{"compound": "GdZn2Al2", "space_group": "I4/mmm, no. 139", "method": "HSE06", "net magnetization [μB/atom]": 1.43}
{"compound": "CoPt", "space_group": "P4/nmm, no. 129", "system": "in the RuPt lattice", "method": "MS-PBEl", "net magnetization [μB/atom]": 1.12, "experimental value": "unstrained CoPt (P4/mmm): net moment = 1.2 μB/atom"}
{"compound": "TaFePtPd", "space_group": "I-4m2, no. 119", "method": "r²SCAN", "net magnetization [μB/atom]": 0.53}
{"compound": "PtNi", "space_group": "R-3m, no. 166", "method": "PBEsol", "net magnetization [μB/atom]": 0.49, "experimental value": "PtNi (disordered, Fm-3m): saturation moment per atom = 0.25 μB (disordered, vibrating sample magnetometer)"}
{"compound": "nickel(II) orthosilicate (Ni2SiO4)", "space_group": "Fd-3m, no. 227", "system": "biaxially strained by +1.6% in the (110) plane, cell otherwise fixed", "method": "Hartree-Fock", "net magnetization [μB/atom]": 0.57}
{"compound": "Sr3CeHg4", "space_group": "Im-3m, no. 229", "method": "LDA", "net magnetization [μB/atom]": 0.13}
{"compound": "Nb2Mo2Se5Te3", "space_group": "P3m1, no. 156", "method": "mTASK", "net magnetization [μB/atom]": 0.16}
{"compound": "Rb2MnSnS4", "space_group": "I-42m, no. 121", "method": "LDA", "net magnetization [μB/atom]": 0.00}
{"compound": "Sr2FeO2F2", "space_group": "I4/mmm", "system": "-3.6% uniaxial strain along [110], other dimensions held", "method": "TM", "net magnetization [μB/atom]": 0.47}
{"compound": "Ni3AgN", "space_group": "Pm-3m", "system": "-1.5% biaxial strain in the (001) plane", "method": "r²SCAN", "net magnetization [μB/atom]": 0.23}
{"compound": "YMn2Ga2C", "space_group": "P4/mmm, no. 123", "system": "-2% uniaxial strain parallel to [100]", "method": "PBEsol", "net magnetization [μB/atom]": 0.28}
{"compound": "ScMnNi2", "space_group": "P4/mmm, no. 123", "method": "optB86b-vdW", "net magnetization [μB/atom]": 0.99}
{"compound": "MnIr2", "space_group": "Cmmm", "system": "+1.2% uniaxial strain along [010]", "method": "PBEsol", "net magnetization [μB/atom]": 0.71}
{"compound": "Mn2CoSn", "space_group": "F-43m, no. 216", "system": "under uniaxial strain of +2.4% in the [111] direction, other dimensions fixed", "method": "optB88-vdW", "net magnetization [μB/atom]": 1.91, "experimental value": "unstrained Mn2CoSn (F-43m): saturation moment per atom = 0.745 μB (polycrystal, 5 K, SQUID)"}
{"compound": "CrCdInF6", "space_group": "P312, no. 149", "system": "in the MoCdInF6 lattice", "method": "r²SCAN", "net magnetization [μB/atom]": 0.33}
{"compound": "CrSiTe3", "space_group": "R-3", "method": "r2SCAN+D3(BJ)", "net magnetization [μB/atom]": 0.60, "experimental value": "saturation moment per atom = 0.56 μB (single crystal, 2 K, vibrating sample magnetometry)"}
{"compound": "Heusler Co2FeSi", "system": "under uniaxial strain of -3.6% in the [001] direction, other dimensions fixed", "method": "HSE06", "net magnetization [μB/atom]": 1.50, "experimental value": "unstrained Co2FeSi (Fm-3m): saturation moment per atom = 1.468 μB"}
{"compound": "Hf4VS6Se4", "space_group": "P3m1, no. 156", "method": "LDA", "net magnetization [μB/atom]": 0.07}
{"compound": "Rh3Co", "space_group": "Pm-3m, no. 221", "method": "PBEsol", "net magnetization [μB/atom]": 0.67}
{"compound": "Sr2Fe2OS2Cl2", "space_group": "I4/mmm, no. 139", "system": "+2% uniaxial strain parallel to [001]", "method": "r²SCAN", "net magnetization [μB/atom]": 0.89}
{"compound": "Mn2FeAl3", "space_group": "P4/mmm", "system": "+2.25% shear strain between [001] and [110]", "method": "r²SCAN", "net magnetization [μB/atom]": 1.06}
{"compound": "Ge2MnTe4", "space_group": "C2/m, no. 12", "method": "PBEsol", "net magnetization [μB/atom]": 0.48}
{"compound": "MnGa4", "space_group": "Im-3m, no. 229", "method": "HSE06", "net magnetization [μB/atom]": 0.00}
{"compound": "Ce2TiAlO6", "space_group": "R-3, no. 148", "method": "HSE06", "net magnetization [μB/atom]": 0.30}
{"compound": "MnCo2Sn", "space_group": "Fm-3m", "system": "+3.38% shear strain between [110] and [001]", "method": "r²SCAN", "net magnetization [μB/atom]": 1.30, "experimental value": "unstrained MnCo2Sn (Fm-3m): saturation moment per atom = 1.27 μB"}
{"compound": "ScNb2Mn3", "space_group": "P4/mmm", "system": "at 2 GPa", "method": "r2SCAN-L", "remark": "doubtful: the cells may be in different spin or electronic states, so their differences needn't come from the stated change", "net magnetization [μB/atom]": 0.25}
{"compound": "L10 CoFe", "space_group": "P4/mmm, no. 123", "method": "LDA", "net magnetization [μB/atom]": 0.00, "experimental value": "CoFe (CsCl type (B2), Pm-3m): saturation moment per atom = 2.35 μB (atomically ordered)"}
{"compound": "Li3CeBi2", "space_group": "P-3m1", "method": "r²SCAN", "net magnetization [μB/atom]": 0.17}
{"compound": "MnGaGe", "space_group": "P4/nmm, no. 129", "system": "[110]–[001] shear strain: +0.75%", "method": "r²SCAN", "net magnetization [μB/atom]": 1.02, "experimental value": "unstrained MnGaGe (P4/nmm): net moment = 0.553 μB/atom (at 4.2 K, from the saturation magnetisation)"}
{"compound": "RbOsF6", "space_group": "R-3m", "method": "HSE06", "net magnetization [μB/atom]": 0.38}
{"compound": "FeIr7", "space_group": "Fm-3m", "system": "at 5 GPa", "method": "HISS", "remark": "not the ground state", "net magnetization [μB/atom]": 0.66}
{"compound": "GdGa3O6", "space_group": "R3, no. 146", "system": "+1.2% uniaxial strain parallel to [0001]", "method": "PBEsol", "net magnetization [μB/atom]": 0.70}